Calculated properties

Ti<sub>2</sub>Ga in P6<sub>3</sub>/mmc, #194, -3% (0001) biaxial strain by PBE+SOC => density of states within about 0.2 eV of the Fermi energy 0.998 states/eV per atom
NaAlSi in P4/nmm by LDA+SOC => density of states within about 0.2 eV of the Fermi energy 0.142 states/eV per atom
Ba in Im-3m by DFT-LDA => density of states within about 0.2 eV of the Fermi energy 0.971 states/eV per atom, average v<sub>F</sub> 4.602 10⁵ m/s, isotropically averaged Drude plasma energy 3.536 eV, ρ<sub>0λ</sub> averaged over transport directions 20.42 10⁻¹⁶ Ω m²
Ta2Ag in P-3m1, on the lattice of Mo2Ag by r2SCAN meta-GGA => density of states within about 0.2 eV of the Fermi energy 0.891 states/eV per atom, average v<sub>F</sub> 4.062 10⁵ m/s, isotropically averaged Drude plasma energy 6.469 eV, ab-plane unscreened plasma frequency 5.204 eV, ħω_p,c 8.449 eV, ρ<sub>0λ</sub> averaged over transport directions 7.292 10⁻¹⁶ Ω m²
In2PSb in R3m by DFT-LDA => density of states within about 0.2 eV of the Fermi energy 0.059 states/eV per atom
β-tin silicon by LDA (VWN) => density of states within about 0.2 eV of the Fermi energy 0.354 states/eV per atom, average v<sub>F</sub> 12.78 10⁵ m/s
D022-TiGa<sub>3</sub>, -0.5% (001) biaxial strain by DFT (PBEsol) => density of states within about 0.2 eV of the Fermi energy 0.345 states/eV per atom, average v<sub>F</sub> 5.699 10⁵ m/s, isotropically averaged Drude plasma energy 4.662 eV, ab-plane unscreened plasma frequency 4.849 eV, ħω_p,c 4.265 eV, ρ<sub>0λ</sub> averaged over transport directions 14.50 10⁻¹⁶ Ω m²
CaPd<sub>2</sub>Si<sub>2</sub> in I4/mmm, #139, lattice fixed to that of CaNi<sub>2</sub>Si<sub>2</sub> by DFT (PBEsol) => density of states within about 0.2 eV of the Fermi energy 0.532 states/eV per atom
Hg<sub>2</sub>Ge in Fm-3m, #225 by MS2 => density of states within about 0.2 eV of the Fermi energy 0.354 states/eV per atom, average v<sub>F</sub> 9.785 10⁵ m/s
CaRu<sub>2</sub>P<sub>2</sub> in I4/mmm, #139, lattice fixed to that of CaRu<sub>2</sub>As<sub>2</sub> by DFT-LDA => density of states within about 0.2 eV of the Fermi energy 0.269 states/eV per atom
rock-salt zirconium nitride in Fm-3m, #225, under 8 GPa by r2SCAN meta-GGA => density of states within about 0.2 eV of the Fermi energy 0.313 states/eV per atom, average v<sub>F</sub> 10.74 10⁵ m/s, isotropically averaged Drude plasma energy 9.111 eV, ρ<sub>0λ</sub> averaged over transport directions 6.544 10⁻¹⁶ Ω m²; vs measured: ZrN (Fm-3m): plasma energy = 7.35 eV (film, 295 K, Drude-Lorentz fit to published optical spectra)
HfZrCO in P3m1, #156, lattice fixed to that of HfZrCN by DFT (PBEsol) => density of states within about 0.2 eV of the Fermi energy 0.233 states/eV per atom, average v<sub>F</sub> 4.397 10⁵ m/s, isotropically averaged Drude plasma energy 3.305 eV, ab-plane unscreened plasma frequency 2.668 eV, ħω_p,c 4.306 eV, ρ<sub>0λ</sub> averaged over transport directions 21.46 10⁻¹⁶ Ω m²
WMo in Cmmm, #65 by r2SCAN meta-GGA => density of states within about 0.2 eV of the Fermi energy 0.483 states/eV per atom, average v<sub>F</sub> 8.201 10⁵ m/s, isotropically averaged Drude plasma energy 7.931 eV, ρ<sub>0λ</sub> averaged over transport directions 7.449 10⁻¹⁶ Ω m²
RuCu<sub>2</sub>Al in F-43m, #216, lattice fixed to that of NiCu<sub>2</sub>Al by AM05 (remark: doubtful) => density of states within about 0.2 eV of the Fermi energy 0.331 states/eV per atom
VMoN2 in Imm2 by RPBE => density of states within about 0.2 eV of the Fermi energy 0.507 states/eV per atom, average v<sub>F</sub> 3.790 10⁵ m/s
CaAl<sub>2</sub>Si<sub>2</sub> in P-3m1, #164 by DFT (PBEsol) => density of states within about 0.2 eV of the Fermi energy 0.145 states/eV per atom, isotropic shear modulus μ (Hill approximation) 41.37 GPa, Young's modulus (Voigt–Reuss–Hill average) 102.4 GPa, elastic tensor component C<sub>11</sub> 138.4 GPa, elastic tensor component C<sub>12</sub> 47.01 GPa, elastic tensor component C<sub>13</sub> 32.26 GPa